Simulation summary

silver aluminium oxide [No. 33], hafnium incorporated on the aluminum sublattice, 1 in every 8 substituted by r2SCAN meta-GGA -> calculated width of the largest electronic gap close to E_F 1.144 eV, calculated energy of the lowest unoccupied state relative to the highest occupied state 0.000 eV; vs experimental value: AgAlO2 (Pna21): optical gap 2.8 eV (give or take 0.1, at an unstated temperature, by diffuse reflectance, on a powder)
Zn2Cu4Si2TeSe7 [No. 9], pair arrangement: intermediate by r²SCANh -> calculated width of the largest electronic gap close to E_F 1.639 eV, calculated energy of the lowest unoccupied state relative to the highest occupied state 1.639 eV
MoK3O3F3 [No. 146], tantalum incorporated on the molybdenum sublattice, x_Ta = 25% by HSE06 hybrid DFT -> calculated width of the largest electronic gap close to E_F 3.646 eV, calculated energy of the lowest unoccupied state relative to the highest occupied state 1.595 eV, total spin magnetic moment of the cell 1 Bohr magnetons, highest spin moment of any atom 0.350 Bohr magnetons
zinc-blende aluminium arsenide by HSE06 hybrid DFT -> calculated width of the largest electronic gap close to E_F 2.094 eV, calculated energy of the lowest unoccupied state relative to the highest occupied state 2.094 eV; vs experimental value: band gap 2.16 eV (298 K)
BaNiO3 [P63mc] by HSE06 hybrid DFT -> calculated width of the largest electronic gap close to E_F 3.193 eV, calculated energy of the lowest unoccupied state relative to the highest occupied state 3.193 eV
ordered Ga0.4Al0.6N [No. 12], neutral oxygen interstitial, periodic cell with 40 atoms by rSCAN -> calculated width of the largest electronic gap close to E_F 3.258 eV, calculated energy of the lowest unoccupied state relative to the highest occupied state 3.258 eV; vs experimental value: Ga0.4Al0.6N (alloy, wurtzite, P63mc): band gap 4.72 eV (film, 295 K, optical transmission)
eulytite (bismuth orthosilicate), cobalt incorporated on the silicon sublattice, 1 in every 6 substituted by DD-r²SCANH (remark: doubtful) -> calculated width of the largest electronic gap close to E_F 3.373 eV; vs experimental value: undoped Bi4Si3O12 (I-43d): optical gap 4.35 eV (single crystal, transmission cut-off wavelength)
beta-cristobalite silicon(IV) oxide [No. 122] by B1WC -> calculated width of the largest electronic gap close to E_F 7.559 eV, calculated energy of the lowest unoccupied state relative to the highest occupied state 7.559 eV; vs experimental value: SiO2 (phase not stated): band gap 8.8 eV (approximate value)